Computed values

SnSiO4 [C2, No. 5]
functional: DFT (PBEsol)
mean distance to the nearest neighbour: 1.712 Å
lattice constant a: 5.306 Å
lattice constant b: 9.150 Å
lattice constant c: 8.971 Å
β of the conventional cell: 92.97 °

IrPt2NiSi2 [R-3m, No. 166]
functional: DFT-LDA
formation energy: -0.2 eV/atom

KY3S3TeSe [P-6]
functional: PET-OMAD-S (machine-learned potential)
volume: 39 Å³/atom

BaSi6N8 [Imm2], +5.4% shear strain between [001] and [010]
functional: r2SCAN meta-GGA
hole mass (harmonic mean over directions): 1.707 m_e
energy relative to the unstrained cell: 9.199 meV/atom
shear stress: 4.567 GPa

Fe3CoNi [Fmm2, No. 42]
functional: PET-OMat-S (machine-learned potential)
volume: 11 Å³/atom

Cd3Zn3STe5 [P3m1, No. 156]
functional: Stillinger-Weber (force field)
lowest optical phonon at the zone centre (negative if imaginary): 26.35 cm⁻¹

MoTe2 [P2_1/m, No. 11], -2.4% biaxial strain in the (001) plane, other dimensions held
functional: DFT-LDA
calculated band gap: 0.0 eV
measured: MoTe2 (P21/m): band gap 0.01 eV (film, 1 layer, Arrhenius fit of resistance near charge neutrality)

Ag2TaNbO6 [R-3, No. 148]
functional: MACE-MPA-0+D3(BJ) (machine-learned potential)
remark: without LO-TO splitting
highest zone-center phonon frequency: 886 cm-1

GeSi6C7 [I-4m2, No. 119]
functional: DFT (PBEsol)
calculated smallest direct gap: 1.298 eV

MoReS4 [P-6m2, No. 187], at 6 GPa
functional: r2SCAN+rVV10
volume: 16 Å³/atom

HfSnSi2O8 [Pm, No. 6]
functional: r2SCAN meta-GGA
calculated band gap: 3.0 eV

MoNi [P4/mmm], -0.8% biaxial strain in the (001) plane
functional: MACE-MPA-0 (machine-learned potential)
volume: 13 Å³/atom

TiSnS4 [Imma, No. 74], -1% uniaxial strain along [100]
functional: DFT (PBE)
longest distance from Ti to its first shell of neighbours: 2.499 Å
mean transverse strain: 0.203 %

TaWAs2 [Pmm2, No. 25], -1.5% uniaxial strain along [001]
functional: DFT (PBEsol)
lattice constant a: 3.358 Å
lattice constant b: 3.414 Å
lattice constant c: 5.712 Å
density: 13.05 g/cm³
mean distance to the nearest neighbour: 2.565 Å
shortest distance from Ta to its first shell of neighbours: 2.578 Å

TlCl [Fm-3m]
functional: DFT (PBE)
lattice constant a: 6.511 Å
density: 5.771 g/cm³
mean distance to the nearest neighbour: 3.255 Å
measured: density 6.37 g/cm³ (NaCl structure); TlCl (Fm-3m): a = 6.3 Å (film)

MgIn2O4 [I4/mmm]
functional: r2SCAN meta-GGA
density: 6.577 g/cm³
mean distance to the nearest neighbour: 1.956 Å
lattice constant a: 3.782 Å
lattice constant c: 11.22 Å
mean distance from the In site to its first shell of neighbours: 2.004 Å